Calculated properties

| Formula | Space group | System | Theory | Remark | Result | measured |
|---|---|---|---|---|---|---|
| YSc2In2N5 | R-3m, no. 166 | -2.25% isotropic strain within the (0001) plane | r2SCAN meta-GGA | - | computed smallest direct gap 2.028 eV | - |
| inverse perovskite Sc3InN | - | - | AM05 | - | volume 17 Å³ per atom | volume = 17.60 Å³/atom (diffraction) |
| SnWMoS6 | Cm, no. 8 | under uniaxial strain of +1% in the [010] direction | MACE-MPA-0+D3(BJ) (machine-learned potential) | without LO-TO splitting | highest zone-center phonon 406 cm⁻¹ | - |
| Sc4Se5S | Pm, no. 6 | - | HSE06 hybrid DFT | without LO-TO splitting | highest zone-center phonon 341 cm⁻¹ | - |
| Mg2GeSi | Amm2, no. 38 | - | PET-OMat-S (machine-learned potential) | - | lowest optical phonon at the zone centre (negative if imaginary) -33.38 cm⁻¹ | - |
| La2InSn3Al4 | Amm2, no. 38 | in the La2InGa3Al4 lattice | r2SCAN meta-GGA | - | computed band gap 0.0 eV | - |
| Ca4PNBr2 | P2/m, no. 10 | - | r²SCAN+SOC | - | formation energy -1.7 eV per atom | - |
| RbPdO6Br | P312, no. 149 | in the CsPdO6Br lattice | PBEsol+DMFT | - | largest lasting moment of a d shell in the paramagnet 0.007 μB; largest instantaneous moment of a d shell 1.123 μB | - |
| Ti6Nb2MoNi3 | Cmmm, no. 65 | - | BLYP | - | density of states within about 0.4 eV of the Fermi level 1.101 states/eV per atom | - |
| RbLiBr2 | Immm, no. 71 | at 6 GPa | HSE06+BSE | - | refractive index at 589 nm with excitons 1.903 | - |
| TaV2CN2 | Cm, no. 8 | in the TaNb2CN2 lattice | r2SCAN meta-GGA | doubtful | phonon-limited resistivity at 300 K 117 μΩ cm | - |
| InAsS3 | C2/m | - | HSE06+D3(BJ) | doubtful | hole mass (harmonic mean over directions) 0.598 m_e | - |